Computed values

In5P4Sb (I-4m2), -1% biaxial strain in the (001) plane by r2SCAN → volume 27.2 Å3/atom
ZrFe4Co (R3m) by PBEsol → magnetic moment per atom 1.62 μB/atom
Y2Si (I4/mcm) by MACE-MPA-0 (machine-learned potential) (remark: without LO-TO splitting) → highest optical phonon frequency at Γ 180 cm-1
TaWSi2 (Amm2) by HSE03 → DOS near EF (about ±0.2 eV) 0.422 states/eV per atom, Fermi velocity averaged over the Fermi surface 4.285 10⁵ m/s
Mg3MoP4 (Pmn2_1), +0.5% uniaxial strain along [100] by PBEsol → energy relative to the unstrained structure 0.059 meV per atom, uniaxial stress (tension positive) 0.160 GPa
MgHfO3 (R-3) by r2SCAN+D3(BJ) (remark: doubtful: it includes the strain energy of another functional's geometry) → ΔHf -3.45 eV per atom
CdAl2O4 (P-42m) by LDA → ΔHf -2.61 eV per atom; vs measured: CdAl2O4 (phase not stated): formation enthalpy = -458.8 kcal/mol (298 K)
BaCaSnO4 (Cmcm), on the lattice of BaSrSnO4 by r2SCAN (remark: without LO-TO splitting) → highest optical phonon frequency at Γ 749 cm-1
PbCd5Te6 (R3) by LDA → ΔHf -0.30 eV per atom
L12 Fe3Ge, -0.8% biaxial strain in the (001) plane by BLYP → volume 12.6 Å3/atom; vs measured: unstrained Fe3Ge (P63/mmc): volume = 12.21 Å³/atom (diffraction)
Ba2AuN (R3m) by PET-OMAD-S (machine-learned potential) → elastic tensor component C44 22.03 GPa, ν_VRH 0.316, longitudinal acoustic velocity (polycrystalline average) 2.913 km/s, polycrystalline transverse sound velocity 1.512 km/s, θD from elastic constants 167.8 K
4H-ZnS, +2.4% uniaxial strain along [11-20] by r2SCAN → energy relative to the unstrained structure 3.286 meV per atom, uniaxial stress (tension positive) 2.226 GPa